Benchmark for C4H10CaN2O5 (P-1)

Volume
- calculated, r²SCAN+rVV10: 8.31 Å³/atom
- measured: 8.92 Å³/atom (296 K, diffraction)